First-principles data

Within DFT-LDA, HfZrVTe6 (#156) (remark: doubtful: it includes the strain energy of another functional's geometry) is found to have a formation energy of -0.65 eV per atom.
SnSi2 (#119) (biaxial ε_∥ = -0.8%, (110) plane) was studied in DFT-LDA, where its lowest optical phonon at the zone centre (negative if imaginary) equals 66.89 cm⁻¹.
Within r2SCAN meta-GGA, ScTaO4 (scandium orthotantalate) (#115) (remark: doubtful: it includes the strain energy of another functional's geometry) is found to have a formation energy of -3.35 eV per atom.
PdNi (#187) (spin-polarized, FM) was studied in TPSS, where its magnetic moment equals 0.55 μB per atom.
BN (P-6m2) was studied in rev-vdW-DF2, where its elastic constant C33 equals 35.23 GPa and its elastic constant C44 equals 6.05 GPa.
Within r2SCAN+D3(BJ), K2AuGaCl6 (#225) is found to have a calculated band gap of 0.00 eV.
Within DFT (PBEsol), C5Si9 (#160) is found to have a volume of 12.2 Å³ per atom.
Within DFT (PBEsol), SnGeO4 (#109) (ε_biax = +3% in the (001) plane, all other strains zero) is found to have a lowest optical phonon at the zone centre (negative if imaginary) of 67.21 cm⁻¹.
rock salt caesium chloride was studied in r2SCAN+D3(BJ), where its volume equals 41.9 Å³ per atom. Experimentally, it has a volume of 43.24 Å³/atom (diffraction).
Within PET-OMat-S (machine-learned potential), Y3Sc2GaN6 (P2/m) (remark: without LO-TO splitting) is found to have a highest zone-center phonon of 617 cm⁻¹.
Within DFT (PBE), a sheet of As2SeS2 (+1% biaxial strain in its plane) is found to have an electron effective mass of 1.16 electron masses.
LaLi (#221) was studied in DFT-LDA, where its volume equals 26.2 Å³ per atom.